Task: estimate the r2SCAN result for Rb₄Ge(P₂Se₆)₂ in Pca2₁.
Answer: cohesive energy 3.08 eV per atom

Q: What does B3LYP give for senarmontite (antimony trioxide)?
A: The computed band gap is 5.06 eV.
When it is measured, the band gap is 4.2 eV (senarmontite).

Q: What does revPBE+D3 give for Li₃NiCoMnO₆ in C2?
A: The volume is 8.2 Å³/atom.

Q: What does r2SCAN+D3 give for barium zinc vanadium oxide (Ba₂ZnV₂O₈) in P2₁/c?
A: The volume is 15.0 Å³/atom.
Experiment gives Ba2ZnV2O8 (P21/c) a volume of 15.12 Å³/atom (diffraction).

Q: What does PBE+D3 give for grossular (Ca₃Al₂Si₃O₁₂)?
A: The lattice constant a is 11.872 Å.
In the lab, it shows a = 11.851 Å (grossular, synthetic).

Q: What does r2SCANh give for filled skutterudite CaFe₄Sb₁₂ (remark: perhaps far from converged in the k-mesh)?
A: The Debye temperature is 311 K.

Q: What does r2SCAN give for Sr2Nb2O7 in Cmc21?
A: The energy of formation is -3.20 eV/atom.

Task: estimate the vdW-DF2 result for hafnium tin carbide MAX phase.
Answer: isotropic shear modulus 72.2 GPa, isotropic Young's modulus 180 GPa, isotropic Poisson's ratio 0.248, elastic constant C11 210 GPa, elastic constant C12 67.7 GPa and elastic constant C13 74.5 GPa
Measurements on it find a Young's modulus of 237 GPa.

Q: What does B3LYP give for Rb(H₂SeO₃)(HSeO₃) in P2₁2₁2₁?
A: The computed least direct gap is 6.07 eV.
As measured, it has an optical gap of 4.84 eV (single crystal, 293 K, optical absorption edge).

Q: What does PBE give for titanium tetrabromide in Pa3̄?
A: The volume is 48.7 Å³/atom.
In experiments on it, the volume is 35.67 Å³/atom (diffraction).

Q: What does revTPSS give for pyrochlore yttrium dititanate in Fd3̄m?
A: The energy of formation is -3.39 eV/atom.
In experiments on it, the formation enthalpy is -3870 kJ/mol (powder, 298.15 K, oxide melt solution calorimetry).

Q: What does PBE give for rock-salt KCl in Fm-3m?
A: The highest phonon at Γ with LO-TO splitting is 197 cm⁻¹ and the LO phonon at Γ is 197 cm⁻¹.
When it is measured, the zone-centre LO phonon is 205 cm⁻¹.

Task: estimate the HSE06+D3 result for yellow-phase cesium lead iodide.
Answer: volume 42.7 Å³/atom
When it is measured, the volume is 44.39 Å³/atom (293 K, diffraction).

Q: What does PBE give for Ru2TiGe in Fm-3m?
A: The volume is 14.1 Å³/atom.

Task: estimate the PBEsol-1/2 result for NaYbS2 in R-3m (on the r2SCAN structure).
Answer: computed band gap 0.00 eV
Experiment gives it a band gap of 2.7 eV (optical absorption).

Task: estimate the HSEsol result for Y5Pb3 in P63/mcm.
Answer: lattice constant a 8.940 Å and lattice constant c 6.576 Å

Q: What does MS2 give for LiF in Fm-3m?
A: The computed least direct gap is 9.79 eV.
When it is measured, the band gap is 14.2 eV.

Q: What does DD-RSH-CAM give for rutile (titanium dioxide) (structure from r2SCAN relaxation)?
A: The computed least direct gap is 4.05 eV.
Experimentally, it has a smallest direct gap of 3.2 eV (rutile).

Task: estimate the HSE06 result for rhombohedral bismuth ferrite.
Answer: energy of formation -1.42 eV/atom

Q: What does G0W0@HSE06 give for Cu2CoSnS4 in I-42m (on the r2SCAN structure)?
A: The computed least direct gap is 1.46 eV.

Task: estimate the vdW-DF3-opt2 result for osmium tetroxide in C2/c.
Answer: energy of formation -1.07 eV/atom
In experiments on OsO4 (C2/c), the formation enthalpy is -94.2 kcal/mol (yellow, 298 K).

Q: What does RPBE give for monoclinic gallium telluride in C2/m (remark: it relaxed far from the starting structure)?
A: The highest phonon at Γ with LO-TO splitting is 262 cm⁻¹.

Task: estimate the MACE-MPA-0 (a learned potential that was trained on PBE), at its own relaxed structure and not DFT's result for IrO2 in P42/mnm.
Answer: energy of formation -0.70 eV/atom
Experimentally, IrO2 (P42/mnm) has a formation enthalpy of -241.5 kJ/mol, or -0.8343 eV/atom (298 K).

Q: What does LAK give for demicheleite-(I) (bismuth sulfoiodide) in Pnma?
A: The lattice constant a is 8.970 Å, the lattice constant b is 4.296 Å and the lattice constant c is 10.802 Å.
In the lab, it shows a = 8.46, b = 4.14, c = 10.15 Å (diffraction, on the paper's own axes).